First-principles data

PET-OMat-S (machine-learned potential) run on BiTe (Fm-3m), -0.75% biaxial strain in the (001) plane finished: volume = 34 Å³ per atom [measured: unstrained BiTe (Fm-3m): volume = 33.85 Å³/atom (diffraction)]
CHGNet 0.3.0 (machine-learned potential) run on SnZrTi2O8 (P422) finished: volume = 11 Å³ per atom
PET-OMat-S (machine-learned potential) run on TaNbCN (R-3m), [0001] axis strained uniaxially by +1.2% finished: volume = 11 Å³ per atom
DFT-PBEsol run on AgCu7 (P-6m2), P = 6 GPa finished: volume = 13 Å³ per atom
DFT-PBEsol run on GeSe2 (C2/c) finished: volume = 27 Å³ per atom
DFT-r2SCAN run on Ru2NiAl3 (P4/mmm), [001] axis strained uniaxially by +0.8% finished: volume = 13 Å³ per atom
rVV10 run on ErSeI (Pmmn), +0.5% (001) biaxial strain (remark: not the ground state) finished: volume = 35 Å³ per atom
PET-OMat-S (machine-learned potential) run on MnCo4In5 (P4/mmm) finished: volume = 16 Å³ per atom
DFT-HSE06 run on Hg2Zn5Te7 (I-4m2) finished: volume = 31 Å³ per atom
HSEsol+SOC run on Na3ClBr2 (P-3m1) finished: volume = 24 Å³ per atom
DFT-r2SCAN run on Ag4CuIn3 (P3m1) finished: volume = 19 Å³ per atom
DFT-PBEsol run on C14H18Br2At2N2 (P-1) (remark: doubtful: the cell isn't fully relaxed) finished: volume = 13 Å³ per atom